Calculated properties

* hexagonal molybdenum monophosphide: r²SCAN density of electronic states g(E) within roughly 0.2 eV on either side of the Fermi level 0.379 states/eV per atom, average band velocity magnitude at E_F 6.353 10⁵ m/s
* pseudocubic cadmium indium selenide: GLLB-SC calculated band gap 1.94 eV; vs observed: band gap = 1.55 eV (photocurrent spectral response in a photoelectrochemical cell)
* AuCuGe2 in P-3m1, +2% biaxial strain in the (10-10) plane, other dimensions held: PBE calculated band gap 0.00 eV
* Ti4CN3 in Pm-3m, +0.5% uniaxial strain along [110]: PET-OMat-S (machine-learned potential) ΔE vs. the undeformed cell 0.309 meV atom⁻¹, uniaxial tensile stress (negative in compression) 2.038 GPa
* CMg2Na2S in P4mm, tetragonal: PBEsol average volume per atom 18.0 Å³ per atom
* BST 50/50 (BaSrTi2O6) in Fm-3m, cubic, +0.75% biaxial strain parallel to (001): r²SCAN average volume per atom 12.5 Å³ per atom
* ordered SnS1.5Se0.5 in P3m1, trigonal: HSE06@PBE calculated band gap 1.25 eV
* Zn2Sc3AlO8 (zinc scandium aluminum oxide) in R-3m, rhombohedral: PBEsol unit-cell parameter a 6.101 Å, lattice parameter c 14.63 Å, calculated density 4.444 g cm⁻³, avg. NN distance r_NN 1.985 Å, distance from aluminum to the closest atom in its first coordination shell 1.965 Å, largest Al–ligand distance in the first coordination shell 1.965 Å
* AuCu3-type Pd3Sc: PET-OMat-S (machine-learned potential) B_0 141 GPa
* ordered Hf0.125Ti0.875Si in Cm, monoclinic, uniaxial [010] strain of -2.4%: r²SCAN density of electronic states g(E) within roughly 0.4 eV on either side of the Fermi level 0.367 states/eV per atom, ΔE vs. the undeformed cell 6.450 meV atom⁻¹, uniaxial tensile stress (negative in compression) -5.399 GPa
* ordered Sn0.5Si0.5O2 in Cmmm, orthorhombic, applied [010]–[100] shear of +1.5%: rigid-ion Morse (force field) ΔE vs. the undeformed cell 0.750 meV atom⁻¹, shear stress σ_s 1.570 GPa
* ordered ZnSe0.5Te0.5 in Pmmm, orthorhombic: PBE θ_D from the mean sound velocity 271.3 K